Calculated properties

alpha-V<sub>2</sub>O<sub>5</sub> by r2SCAN -> atomic volume 12.5 A^3/atom [measured: volume = 12.80 Å³/atom (292 K, diffraction)]
Ag7Zn3 (space group C2/m), -2% biaxial strain in the (001) plane by r2SCAN -> DOS near E<sub>F</sub> (about ±0.2 eV) 0.237 states/eV per atom, E<sub>strain</sub> 4.230 meV per atom, direction-averaged in-plane stress σ<sub>ip</sub> (positive for tension) -2.278 GPa
MoAg2 (space group Immm) by SevenNet-0 (machine-learned potential) (remark: without LO-TO splitting) -> highest Γ-point phonon frequency 153 cm-1
AgNiF4 (space group P21/c), spins up-up-down-down by HSE06 -> magnetization M 0.00 μ_B/atom